When Hf₂ZrV₂Se₁₀ in R3m, #160 is calculated with PBEsol, the theoretical density is 7.034 g/cm^3, the ⟨d_NN⟩ is 2.691 Å, the lattice parameter a is 4.336 Å, the c is 58.28 Å and the mean first-shell distance ⟨R⟩ for the Se site is 2.971 Å.
We ran PBEsol on CsSnI₂Br perovskite in P4/mmm, #123 and found that its ΔE_f is -1.19 eV per atom.
We ran PBEsol on rock-salt MnO in Fm-3m (remark: not the ground state) and found that its volume per atom is 10.2 Å^3/atom. Measurements on it find a volume of 10.96 Å³/atom (diffraction).
We ran r²SCAN on MnNiPO₅ in C2/c, #15 and found that its max. atomic spin moment m_s is 3.800 Bohr magnetons.
When Pd₂Ni₂GeSi₃ in Pm, #6 (under biaxial strain of +1.5% in the (010) plane, other dimensions fixed) is calculated with LDA, the density of states within about 0.2 eV of the Fermi energy is 0.264 states/eV per atom, the strain energy E_s is 6.925 meV atom⁻¹ and the average in-plane normal stress (+ tensile, − compressive) is 5.336 GPa.
When Au₂ScGaS₄ in P3̄m1, #164 is calculated with SevenNet-0 (machine-learned potential), the bulk modulus B_0 is 54 GPa.
When IrCuNiAl₃ in P4mm, #99 is calculated with PBEsol, the volume per atom is 12.7 Å^3/atom.
When Ge₄Sb₃Br₃ in P2₁/m, #11 is calculated with r²SCAN, the density of states within about 0.4 eV of the Fermi energy is 0.403 states/eV per atom.